formula  space group  experiment  method  remark  result
K2Th(BO3)2  R-3m, rhombohedral  -  DFT-HSE06  -  calculated smallest direct gap 5.56 eV; calculated E_g (with SOC) 5.56 eV; calculated minimum vertical band gap in the presence of SOC 5.56 eV
SrCeS2F  P4/nmm, tetragonal  -  DFT-HSE06  -  calculated smallest direct gap 1.12 eV
BaTa2N4  Cc, monoclinic  -  DFT-HSE06  -  calculated smallest direct gap 3.71 eV; calculated E_g (with SOC) 3.59 eV; calculated minimum vertical band gap in the presence of SOC 3.70 eV
In5Ti2Cl12  C2/m, monoclinic  -  r²SCAN+U+rVV10  -  calculated smallest direct gap 0.41 eV
Sn4SI6  C2/m, monoclinic  -  DFT-HSE06  -  calculated smallest direct gap 1.83 eV; calculated E_g (with SOC) 1.62 eV; calculated minimum vertical band gap in the presence of SOC 1.70 eV
Cs3PmU2S6  C2/m, monoclinic  -  DFT-HSE06  4f levels left out  calculated smallest direct gap 0.55 eV
HgGaSBr  P3m1, trigonal  -  DFT-HSE06  -  calculated smallest direct gap 2.25 eV; calculated E_g (with SOC) 1.31 eV; calculated minimum vertical band gap in the presence of SOC 2.22 eV
C20H10F2N2O2  P-1, triclinic  -  DFT-HSE06  -  calculated smallest direct gap 3.82 eV; calculated E_g (with SOC) 3.75 eV
La3AgGeSe7  P63, hexagonal  -  DFT-HSE06  -  calculated smallest direct gap 2.29 eV; calculated E_g (with SOC) 2.11 eV; calculated minimum vertical band gap in the presence of SOC 2.18 eV
Y3In5O12  Ia-3d  -  DFT-HSE06  -  calculated smallest direct gap 3.46 eV; calculated E_g (with SOC) 3.46 eV
cubic perovskite CsCdF3  -  -  DFT-HSE06  -  calculated smallest direct gap 6.71 eV; calculated E_g (with SOC) 5.41 eV
PbCd2Ni6Te3O18  P63/m, hexagonal  -  r²SCAN+U  -  calculated smallest direct gap 2.60 eV; calculated E_g (with SOC) 2.54 eV
Tl3NpBr2F6  P-3m1, trigonal  -  DFT-HSE06  -  calculated smallest direct gap 1.14 eV
H9Si3N  P-1, triclinic  -  DFT-HSE06  -  calculated smallest direct gap 5.65 eV; calculated E_g (with SOC) 5.24 eV
PbCPH6Br3  Pm  -  DFT-HSE06  -  calculated smallest direct gap 2.45 eV; calculated E_g (with SOC) 1.24 eV; calculated minimum vertical band gap in the presence of SOC 1.24 eV
K2Ce(NO3)6  P21/c  -  DFT-HSE06  -  calculated smallest direct gap 3.21 eV; calculated E_g (with SOC) 3.06 eV; calculated minimum vertical band gap in the presence of SOC 3.06 eV
Li2Ce2As2O  I4/mmm, tetragonal  -  DFT-HSE06  -  calculated smallest direct gap 0.21 eV
Eu2VF8  P-1, triclinic  -  DFT-HSE06  -  calculated smallest direct gap 0.27 eV
K3Ca2RuO6  C2/m, monoclinic  -  DFT-HSE06  -  calculated smallest direct gap 3.11 eV
Ba3P4  Fdd2  -  DFT-HSE06  -  calculated smallest direct gap 1.09 eV; calculated E_g (with SOC) 1.09 eV
Co5(TeO3)4Br2  C2/c, monoclinic  -  DFT-HSE06  -  calculated smallest direct gap 3.94 eV; calculated E_g (with SOC) 3.92 eV
TaNbCo2Sn2  Pm  -  DFT-HSE06  -  calculated smallest direct gap 1.53 eV; calculated E_g (with SOC) 1.43 eV; calculated minimum vertical band gap in the presence of SOC 1.50 eV
Mg5O(OH)8  P-3m1, trigonal  -  DFT-HSE06  -  calculated smallest direct gap 5.83 eV; calculated E_g (with SOC) 5.82 eV
Cs3KTc2O8  C2/m, monoclinic  -  DFT-HSE06  -  calculated smallest direct gap 1.56 eV
C11H14N3O5P  P-1, triclinic  -  r²SCAN+rVV10  -  calculated smallest direct gap 4.21 eV
C8H5Br3FNO  P-1, triclinic  -  r²SCAN+rVV10  -  calculated smallest direct gap 2.82 eV
Bi2Pd2O7  Fd-3m  -  GW (G0W0@r²SCAN)  -  calculated smallest direct gap 1.43 eV; Z_VBM 0.72; quasiparticle weight at the conduction band minimum 0.71; calculated E_g (with SOC) 1.33 eV; calculated minimum vertical band gap in the presence of SOC 1.33 eV
CsSn2(AsO4)3  R-3c, rhombohedral  -  DFT-HSE06  -  calculated smallest direct gap 4.25 eV; calculated E_g (with SOC) 4.25 eV; calculated minimum vertical band gap in the presence of SOC 4.25 eV
HgCrBr3  R-3, rhombohedral  -  DFT-HSE06  -  calculated smallest direct gap 0.91 eV; calculated E_g (with SOC) 0.81 eV
Lu3NbO7  P-1, triclinic  Lu3NbO7 (alloy, Fm-3m): band gap 3.8 eV (absorption edge in optical transmission)  DFT-HSE06  -  calculated smallest direct gap 4.33 eV; calculated E_g (with SOC) 4.29 eV; calculated minimum vertical band gap in the presence of SOC 4.31 eV
Pb3TiO5  P21, monoclinic  -  GW (G0W0@r²SCAN)  -  calculated smallest direct gap 4.27 eV; Z_VBM 0.77; quasiparticle weight at the conduction band minimum 0.81; calculated E_g (with SOC) 3.88 eV; calculated minimum vertical band gap in the presence of SOC 4.07 eV
C11H10AuCl4N  P-1, triclinic  -  DFT-HSE06  -  calculated smallest direct gap 1.77 eV; calculated E_g (with SOC) 1.83 eV; calculated minimum vertical band gap in the presence of SOC 1.84 eV